First-principles data

half-Heusler HfRhBi by LDA -> energy of formation -0.70 eV per atom
Ti3Si4C7 in R3m, +2% biaxial strain in the (10-10) plane, other dimensions held by DD-r²SCANH -> computed smallest direct gap 1.894 eV
Ti2Cu3 in C2/m, #12 by SG4 -> energy of formation -0.04 eV per atom [measured: Ti2Cu3 (P4/nmm): formation enthalpy = -46.8 kJ/mol (calorimetry)]
WPt2Ni in I4/mmm, #139, using the WRu2Ni cell parameters by LDA -> net moment 0.00 μB per atom